{"compound": "NiPdPtFe", "space_group": "No. 47", "method": "EAM (force field)", "remark": "without LO-TO splitting", "maximum zone-center phonon frequency (no LO-TO splitting) [cm-1]": 254}
{"compound": "RbH2PO3Te", "space_group": "No. 8", "method": "DFT-PBEsol", "remark": "without LO-TO splitting", "maximum zone-center phonon frequency (no LO-TO splitting) [cm-1]": 2356}
{"compound": "ordered CdSe0.5Te0.5", "space_group": "No. 160", "system": "-3% equibiaxial strain in (0001)", "method": "vdW-DF2", "remark": "without LO-TO splitting", "maximum zone-center phonon frequency (no LO-TO splitting) [cm-1]": 162}
{"compound": "KNaAl2Te4", "space_group": "I422", "system": "-3% uniaxial strain along [001]", "method": "DFT-r2SCAN", "remark": "without LO-TO splitting", "maximum zone-center phonon frequency (no LO-TO splitting) [cm-1]": 352}
{"compound": "ordered Si0.5Ge0.5", "space_group": "No. 156", "system": "+1% uniaxial deformation along [0001]", "experimental value": "Si0.5Ge0.5 (diamond-type random alloy, Fd-3m): highest zone-centre phonon = 490 cm⁻¹ (film, 300 K, Raman scattering)", "method": "DFT-PBEsol", "remark": "without LO-TO splitting", "maximum zone-center phonon frequency (no LO-TO splitting) [cm-1]": 474}
{"compound": "Al7Zn", "space_group": "No. 123", "method": "PET-OMAD-S (machine-learned potential)", "remark": "without LO-TO splitting", "maximum zone-center phonon frequency (no LO-TO splitting) [cm-1]": 303}
{"compound": "Pd8Ge3Si5", "space_group": "Cm", "method": "PET-OMat-S (machine-learned potential)", "remark": "without LO-TO splitting", "maximum zone-center phonon frequency (no LO-TO splitting) [cm-1]": 347}
{"compound": "Zr2LaNaO6", "space_group": "No. 44", "system": "+1.2% equibiaxial strain in (001)", "method": "SevenNet-0 (machine-learned potential)", "remark": "without LO-TO splitting", "maximum zone-center phonon frequency (no LO-TO splitting) [cm-1]": 737}
{"compound": "TiO2", "space_group": "No. 227", "system": "-1.2% equibiaxial strain in (001)", "experimental value": "unstrained TiO2 (P42/mnm): highest zone-centre phonon = 828 cm⁻¹ (300 K, polarised Raman)", "method": "DFT-PBEsol", "remark": "without LO-TO splitting", "maximum zone-center phonon frequency (no LO-TO splitting) [cm-1]": 998}
{"compound": "Zn2MgTe3", "space_group": "No. 186", "system": "cell parameters taken from CdZn2Te3", "method": "DFT-PBEsol", "remark": "without LO-TO splitting", "maximum zone-center phonon frequency (no LO-TO splitting) [cm-1]": 289}
{"compound": "zinc-blende GaN", "space_group": "F-43m", "system": "+2.25% uniaxial strain along [001]", "experimental value": "unstrained GaN (F-43m): highest zone-centre phonon = 552 cm⁻¹", "method": "DFT-PBE", "remark": "without LO-TO splitting", "maximum zone-center phonon frequency (no LO-TO splitting) [cm-1]": 511}
{"compound": "ordered Cd0.5Zn0.5Te", "space_group": "No. 156", "method": "DFT-PBEsol", "remark": "without LO-TO splitting", "maximum zone-center phonon frequency (no LO-TO splitting) [cm-1]": 175}
{"compound": "ceria (CeO2)", "system": "-1% equibiaxial strain in (111)", "experimental value": "unstrained CeO2 (cubic fluorite, Fm-3m): highest zone-centre phonon = 464 cm⁻¹ (ceramic, 300 K, Raman scattering)", "method": "DFT-PBEsol", "remark": "without LO-TO splitting", "maximum zone-center phonon frequency (no LO-TO splitting) [cm-1]": 441}
{"compound": "ordered Ge0.25Si0.75", "space_group": "No. 10", "system": "+0.8% equibiaxial strain in (001)", "experimental value": "Ge0.25Si0.75 (diamond-type random alloy, Fd-3m): highest zone-centre phonon = 502 cm⁻¹ (film, 300 K, Raman scattering)", "method": "DFT-PBEsol", "remark": "without LO-TO splitting", "maximum zone-center phonon frequency (no LO-TO splitting) [cm-1]": 490}
{"compound": "AlCrNbC", "space_group": "No. 186", "method": "MACE-MPA-0 (machine-learned potential)", "remark": "without LO-TO splitting", "maximum zone-center phonon frequency (no LO-TO splitting) [cm-1]": 539}
{"compound": "wurtzite InN", "space_group": "P63mc", "system": "+2.4% biaxial strain in the (0001) plane, other dimensions held", "experimental value": "InN (F-43m): highest zone-centre phonon = 457 cm⁻¹ (film, Raman scattering)", "method": "GFN1-xTB (tight binding)", "remark": "without LO-TO splitting", "maximum zone-center phonon frequency (no LO-TO splitting) [cm-1]": 409}
{"compound": "ordered Ge0.5Si0.5O2", "space_group": "No. 82", "system": "+2.25% (001) biaxial strain, out-of-plane dimension fixed", "method": "DFT-PBE", "remark": "without LO-TO splitting", "maximum zone-center phonon frequency (no LO-TO splitting) [cm-1]": 991}
{"compound": "Ni3RuSi4", "space_group": "No. 6", "method": "SevenNet-0 (machine-learned potential)", "remark": "without LO-TO splitting", "maximum zone-center phonon frequency (no LO-TO splitting) [cm-1]": 387}
{"compound": "delta-WN", "system": "-2.25% (0001) biaxial strain, out-of-plane dimension fixed", "method": "DFT (LDA)", "remark": "without LO-TO splitting", "maximum zone-center phonon frequency (no LO-TO splitting) [cm-1]": 563}
{"compound": "ordered Zr0.2Ti0.4Hf0.4N", "space_group": "No. 160", "method": "PET-MAD-S 1.6 (machine-learned potential)", "remark": "without LO-TO splitting", "maximum zone-center phonon frequency (no LO-TO splitting) [cm-1]": 557}
{"compound": "hydrophilite (CaCl2)", "method": "DFT-PBEsol", "remark": "without LO-TO splitting", "maximum zone-center phonon frequency (no LO-TO splitting) [cm-1]": 246}
{"compound": "ordered SnGe1.5Si0.5N4", "space_group": "No. 8", "method": "PET-OMAD-S (machine-learned potential)", "remark": "without LO-TO splitting", "maximum zone-center phonon frequency (no LO-TO splitting) [cm-1]": 862}
{"compound": "1T-RhTe2", "method": "PBE+D3(BJ)", "remark": "without LO-TO splitting", "maximum zone-center phonon frequency (no LO-TO splitting) [cm-1]": 197}
{"compound": "wurtzite AlAs", "system": "-3% (10-10) biaxial strain, out-of-plane dimension fixed", "experimental value": "unstrained AlAs (zinc blende, F-43m): highest zone-centre phonon = 363 cm⁻¹ (Raman)", "method": "DFT-PBEsol", "remark": "without LO-TO splitting", "maximum zone-center phonon frequency (no LO-TO splitting) [cm-1]": 388}
{"compound": "LiHgP", "space_group": "F-43m", "system": "+2% biaxial strain in the (111) plane", "method": "DFT (LDA)", "remark": "without LO-TO splitting", "maximum zone-center phonon frequency (no LO-TO splitting) [cm-1]": 274}
{"compound": "CuH", "space_group": "P63mc", "method": "DFT (LDA)", "remark": "without LO-TO splitting", "maximum zone-center phonon frequency (no LO-TO splitting) [cm-1]": 1235}
{"compound": "ordered MgSn0.5Si0.5N2", "space_group": "No. 82", "system": "under uniaxial strain of +1.5% in the [100] direction, other dimensions fixed", "method": "PET-OMat-S+D3(BJ) (machine-learned potential)", "remark": "without LO-TO splitting", "maximum zone-center phonon frequency (no LO-TO splitting) [cm-1]": 754}
{"compound": "ZnAu", "space_group": "No. 221", "system": "cell parameters taken from CuZn", "method": "DFT-PBE", "remark": "without LO-TO splitting", "maximum zone-center phonon frequency (no LO-TO splitting) [cm-1]": 230}
{"compound": "BC2N", "space_group": "No. 17", "system": "-2.4% equibiaxial strain in (010)", "method": "DFT-PBE", "remark": "without LO-TO splitting", "maximum zone-center phonon frequency (no LO-TO splitting) [cm-1]": 1273}
{"compound": "In4La3Cl", "space_group": "No. 140", "method": "PET-OMat-S (machine-learned potential)", "remark": "without LO-TO splitting", "maximum zone-center phonon frequency (no LO-TO splitting) [cm-1]": 186}
{"compound": "InSc2BN4", "space_group": "No. 65", "method": "DFT-PBE", "remark": "without LO-TO splitting", "maximum zone-center phonon frequency (no LO-TO splitting) [cm-1]": 681}
{"compound": "Janus SnSSe", "space_group": "P3m1", "system": "-0.75% biaxial strain in the (0001) plane", "method": "PET-MAD-S 1.6+D3(BJ) (machine-learned potential)", "remark": "without LO-TO splitting", "maximum zone-center phonon frequency (no LO-TO splitting) [cm-1]": 328}